Simulation summary

crystal & space group & case & experiment & theory & remark & result \\
\hline
chalcopyrite MgSiAs2 & - & +2.25% shear, axes [100] and [001] & unstrained MgSiAs2 (I-42d): band gap = 1.83 eV & HSE06 hybrid DFT & - & calculated smallest direct gap 1.810 eV; median energy of optical transitions 5.070 eV; strain energy per atom 1.744 meV/atom; shear stress σs 1.066 GPa \\
CCl2F2 & Fdd2, no. 43 & at p = 4 GPa & - & B1WC & - & calculated smallest direct gap 7.308 eV \\
Ag2Zn2AlGaS6 & P1, no. 1 & - & - & HSE06 hybrid DFT & - & calculated smallest direct gap 2.194 eV; Voigt–Reuss–Hill shear modulus 26.55 GPa; polycrystalline Young's modulus (Hill) 70.49 GPa; Poisson's ratio (Hill) 0.327; polycrystalline longitudinal sound velocity 4.976 km/s; polycrystalline shear wave velocity 2.521 km/s \\
MgHgTe2 & C2/c, no. 15 & - & - & optB88-vdW & - & calculated smallest direct gap 1.381 eV \\
InAl3PAs3 & Pmm2, no. 25 & - & - & GW (G0W0 from HSE06) & - & calculated smallest direct gap 2.247 eV \\
Cs2SnCl5Br & I4mm, no. 107 & lattice parameters set to Cs2GeCl5Br values & - & r2SCAN meta-GGA & - & calculated smallest direct gap 2.679 eV \\
Ga3AlN3P & R3m, no. 160 & (0001)-plane biaxial strain: -1.5%, cell clamped out of plane & - & r2SCAN meta-GGA & - & calculated smallest direct gap 0.404 eV \\
Ca2Al2O5 & Immm, no. 71 & - & - & DFT-LDA & - & calculated smallest direct gap 2.243 eV \\
Fe3AlInSi3 & P-1, no. 2 & +1% biaxial strain parallel to (001) & - & PBEsol0 & doubtful & calculated smallest direct gap 1.643 eV \\
Ga2Sc3N5 & C2/m, no. 12 & +3% biaxial strain parallel to (010) & - & optB86b-vdW & - & calculated smallest direct gap 1.685 eV \\
Rb3K2AgSb2 & R-3m, no. 166 & - & - & HSE06 hybrid DFT & - & calculated smallest direct gap 1.518 eV; direction-averaged hole mass mh (harmonic mean) 0.963 m0 \\
Si2C3 & C2/m, no. 12 & - & - & HSE06 hybrid DFT & - & calculated smallest direct gap 2.584 eV \\
Pb2CN2Cl2 & C2/m & - & - & DD-r2SCANH & - & calculated smallest direct gap 3.831 eV \\
GaBr2I & C2/m & - & - & DD-PBE0 & - & calculated smallest direct gap 4.720 eV \\
Ba2HgSbBi & Cmc21 & +1.5% biaxial strain in the (001) plane & - & HSE06 hybrid DFT & - & calculated smallest direct gap 0.262 eV \\
HfZrS2Se2 & C2/m & - & - & optB88-vdW & - & calculated smallest direct gap 0.434 eV \\
C42F28 & P-1, no. 2 & - & - & SOGGA & - & calculated smallest direct gap 1.370 eV \\
K4CuAgSbBi & Cm, no. 8 & uniaxial strain ∥ [001]: +1.5% & - & ωB97X & - & calculated smallest direct gap 5.580 eV \\
In2NbVO8 & P2, no. 3 & - & - & WC & - & calculated smallest direct gap 2.213 eV \\
Ga2BN3 & Imm2, no. 44 & at p = 7.5 GPa & - & evGW@r2SCAN & - & calculated smallest direct gap 4.846 eV \\
ScBiO3 & C2/m, no. 12 & - & - & N12 & - & calculated smallest direct gap 2.975 eV \\
CaV2O6 & C2/m & +2.4% biaxial strain in the (001) plane, other dimensions held & - & DD-r2SCANH & - & calculated smallest direct gap 5.548 eV \\
CsKLiSb & P21/m, no. 11 & lattice parameters set to CsRbLiSb values & - & HSE06 hybrid DFT & - & calculated smallest direct gap 1.689 eV; direction-averaged hole mass mh (harmonic mean) 2.009 m0 \\
Sc2As2Se3Te3 & Pm, no. 6 & at p = 4 GPa & - & OFR2 & doubtful: the gap is so narrow that the bands may be crossed or inverted & calculated smallest direct gap 0.191 eV \\